DFT results

## YLu2Sc3Pd6 in Immm, uniaxially strained by +0.5% along [001]
GGA-PBEsol results
mean density of states in a window of roughly ±0.4 eV centred on E_F: 0.661 states/eV per atom
strain energy: 0.160 meV/atom
σ_uniaxial (tensile > 0): 0.535 GPa

## CrRu3 in Pm-3m
GW (G₀W₀@PBE) results
mean density of states in a window of roughly ±0.2 eV centred on E_F: 0.904 states/eV per atom
average Fermi velocity: 4.383 10⁵ m/s

## WMo3S7Se in P3m1
r²SCAN+D3(BJ) results
formation energy from the elements: -1.01 eV atom⁻¹

## CaK2Se2 in P-3m1
GGA-PBEsol results
remark: doubtful
orientationally averaged effective hole mass (harmonic average): 2.307 m_0

## ScNb3Co8 in R3m
MACE-MPA-0 (machine-learned potential) results
volume: 13.0 A^3/atom

## MnNi5Fe2 in I4/mmm, ε_biax = -1% in the (001) plane
MEAM (force field) results
volume: 11.3 A^3/atom

## SnSSe in Pbcm
r²SCAN+D3(BJ) results
calculated bandgap energy: 2.03 eV
experiment: SnSSe (alloy, P-3m1): band gap = 1.59 eV (nanostructure, diffuse reflectance)

## Al4SnSb2Se in I-42m
GGA-PBEsol results
remark: without LO-TO splitting
highest-frequency Γ mode without LO–TO splitting: 335 cm^-1

## Zn4STe3 in P3m1
WC results
remark: doubtful: it includes the strain energy of another functional's geometry
formation energy from the elements: -0.45 eV atom⁻¹

## LaFe2Ga in P63/mmc, no spin
HSE results
calculated bandgap energy: 0.00 eV

## Ag8Al2P in C2/m
PET-OMat-S (machine-learned potential) results
remark: without LO-TO splitting
highest-frequency Γ mode without LO–TO splitting: 256 cm^-1

## Fe4PtAl5 in P4/mmm
GGA-PBEsol results
magnetic moment per atom: 0.19 μ_B/atom

## Cs4CdAs2 in R-3m
r²SCAN results
volume: 48.5 A^3/atom

## PtNi2CuTi4 in P4mm
r²SCAN results
remark: doubtful
modulus of rigidity (Hill average): 32.23 GPa
Hill-averaged Poisson ratio: 0.410

## Se2S in P1, -3.6% biaxial strain in the (001) plane, other dimensions held
DFT-LDA results
calculated minimum vertical band gap: 1.217 eV

## Lu6O3N2 in C2/m, -1.5% biaxial strain in the (100) plane
HSE12 results
mean density of states in a window of roughly ±0.4 eV centred on E_F: 0.261 states/eV per atom

## Sr2Au6In in Fm-3m, at p = 1.5 GPa
GGA-PBEsol results
mean density of states in a window of roughly ±0.2 eV centred on E_F: 0.252 states/eV per atom

## PbSnGePAs in P1
GGA-PBEsol results
remark: doubtful: it relaxed to a cell whose proportions differ from the given one's by over 8%
lowest zone-center optical phonon frequency (negative if imaginary): 56.49 cm^-1

## Ta3V7FeAl in P3m1
SevenNet-0 (machine-learned potential) results
modulus of rigidity (Hill average): 41.99 GPa
E_VRH: 118.2 GPa
elastic stiffness constant C11: 266.2 GPa
elastic stiffness constant C12: 186.1 GPa
elastic stiffness constant C13: 179.9 GPa
elastic stiffness constant C33: 281.1 GPa

## Al2NbB4 in Immm
WC results
mean density of states in a window of roughly ±0.2 eV centred on E_F: 0.230 states/eV per atom

## Sc2S2Te in Immm
HSE results
calculated bandgap energy: 1.63 eV

## Ta7Cu6 in R-3m
PET-MAD-S 1.6 (machine-learned potential) results
elastic stiffness constant C44: 74.96 GPa
Hill-averaged Poisson ratio: 0.291
longitudinal sound velocity v_l (polycrystalline): 4.439 km s⁻¹
transverse sound velocity v_t of the polycrystalline aggregate: 2.408 km s⁻¹
θ_D from elastic constants: 325.1 K

## RaAgSCl in P4/nmm
GGA-PBEsol results
remark: without LO-TO splitting
highest-frequency Γ mode without LO–TO splitting: 229 cm^-1

## Ga4SnSb2Te in Fmm2, +1.6% biaxial strain in the (001) plane
MACE-MPA-0 (machine-learned potential) results
strain energy: 2.508 meV/atom
avg. in-plane stress (+ = tension): 0.820 GPa